Task: estimate the PBEsol result for a neutral zirconium antisite on the bismuth site (Zr_Bi) in Hf3Zr3AlBi2 (No. 189) (cell size N_atoms = 27).
Answer: density of states within about 0.4 eV of the Fermi energy 0.672 states/eV per atom

Task: estimate the r²SCAN result for a neutral Ba-on-La antisite in BaLaTe2 (P4/mmm) (32-atom cell) (remark: doubtful).
Answer: density of states within about 0.4 eV of the Fermi energy 0.536 states/eV per atom

Task: estimate the HSE06 result for a cadmium-on-zinc substitution in Hf$_{4}$ZnGaN$_{2}$ (P$\bar{6}$m2) (1/4 substitution).
Answer: density of states within about 0.4 eV of the Fermi energy 0.256 states/eV per atom

Task: estimate the HSE06 result for a neutral zinc antisite on the copper site (5-fold site) in La$_{3}$Cu$_{4}$Zn$_{7}$ (C2/m) (28 atoms per supercell).
Answer: density of states within about 0.4 eV of the Fermi energy 0.437 states/eV per atom

Q: What does HSE06 give for LaCo$_{4}$Ga (P$\bar{6}$m2) (remark: doubtful: the cells may be in different spin or electronic states, so their differences needn't come from the stated change)?
A: The density of states within about 0.4 eV of the Fermi energy is 0.291 states/eV per atom, the DOS spin polarization near E$_{F}$ is -10.14 % and the maximum site-projected spin moment is 2.109 μ_B.
In experiments on LaCo4Ga (alloy, P6/mmm), the ordered moment is 0.6 μB (for Co, 293 K, neutron powder diffraction).

Task: estimate the LDA result for a neutral Hf vacancy (site 2 of 3) in Hf3Se2Te4 (P3m1) (36-atom cell).
Answer: density of states within about 0.4 eV of the Fermi energy 0.366 states/eV per atom

Q: What does r²SCAN+rVV10 give for a lanthanum-on-scandium substitution in ScNiZn$_{4}$ (Pmma) (1/4 substitution)?
A: The density of states within about 0.4 eV of the Fermi energy is 0.475 states/eV per atom.

Q: What does HSE06 give for a neutral Ti-on-Cr antisite in Ti2Cr2C3N (R-3m) (32-atom cell)?
A: The density of states within about 0.4 eV of the Fermi energy is 0.259 states/eV per atom.

Q: What does r²SCAN give for Y substituting for La (12-fold site) in La5Cu2Bi (I4/mcm) (1 in 20) (remark: doubtful: the cells may differ in a second way, such as a distortion that only some of them made, so their differences needn't come from the stated change)?
A: The density of states within about 0.4 eV of the Fermi energy is 1.037 states/eV per atom.

Task: estimate the TM result for ordered TiMo$_{4}$Ge$_{1.5}$Si$_{1.5}$ (P1).
Answer: density of states within about 0.4 eV of the Fermi energy 0.588 states/eV per atom

Task: estimate the r²SCAN result for Hg substituting for In (site 3 of 3) in Ba2AuIn4Ge3 (P-4m2) (25% Hg).
Answer: density of states within about 0.4 eV of the Fermi energy 0.386 states/eV per atom

Task: estimate the r²SCAN result for a niobium-on-hafnium substitution in Ba$_{2}$LaHfO$_{6}$ (C2/m) (1/4 substitution).
Answer: density of states within about 0.4 eV of the Fermi energy 0.807 states/eV per atom

Task: estimate the r²SCAN+rVV10 result for a neutral molybdenum antisite on the selenium site (site 3 of 6) in TaWMoSe$_{6}$ (Cm) (27 atoms per supercell).
Answer: density of states within about 0.4 eV of the Fermi energy 0.290 states/eV per atom

Task: estimate the HSE06 result for a rhodium-on-niobium substitution in β-Nb$_{2}$C (1/18 substitution).
Answer: density of states within about 0.4 eV of the Fermi energy 0.317 states/eV per atom

Q: What does r²SCAN give for a neutral rhodium antisite on the germanium site (9-fold site) in BaRh$_{6}$Ge$_{4}$ (P$\bar{6}$m2) (33 atoms per supercell)?
A: The density of states within about 0.4 eV of the Fermi energy is 0.612 states/eV per atom.

Task: estimate the r²SCAN+SOC result for a tungsten-on-copper substitution in tetra-auricupride (AuCu) (1/16 substitution).
Answer: density of states within about 0.4 eV of the Fermi energy 0.363 states/eV per atom

Task: estimate the PBEsol result for a manganese-on-molybdenum substitution (site 1 of 2) in ordered NbW$_{0.25}$Mo$_{0.75}$ (P4/mmm) (1/12 substitution).
Answer: density of states within about 0.4 eV of the Fermi energy 0.670 states/eV per atom

Task: estimate the BEEF-vdW result for a neutral copper antisite on the aluminum site (next to 6 Al, 4 Cu and 2 Pt) in Pt$_{3}$Cu$_{2}$Al$_{3}$ (P4mm) (32 atoms per supercell).
Answer: density of states within about 0.4 eV of the Fermi energy 0.357 states/eV per atom

Task: estimate the HSE06 result for Nb$_{23}$ReAl$_{8}$ (I$\bar{4}$m2).
Answer: density of states within about 0.4 eV of the Fermi energy 0.933 states/eV per atom

Q: What does HSE06 give for ScRh2PtB (P4/mmm)?
A: The density of states within about 0.4 eV of the Fermi energy is 0.068 states/eV per atom.

Q: What does r²SCAN+D3(BJ)-ATM give for a neutral copper antisite on the silver site in YAgCuIn (F$\bar{4}$3m) (32 atoms per supercell)?
A: The density of states within about 0.4 eV of the Fermi energy is 0.344 states/eV per atom.

Task: estimate the PBEsol result for Ta6SbAs8P3 (P1) (close pair).
Answer: density of states within about 0.4 eV of the Fermi energy 0.157 states/eV per atom

Task: estimate the LDA result for Sc$_{3}$In$_{2}$Te$_{6}$ (C2/m).
Answer: density of states within about 0.4 eV of the Fermi energy 0.296 states/eV per atom

Q: What does HSE06 give for Pt substituting for Pd in Mg5Pd (P31m) (1 in 12)?
A: The density of states within about 0.4 eV of the Fermi energy is 0.331 states/eV per atom.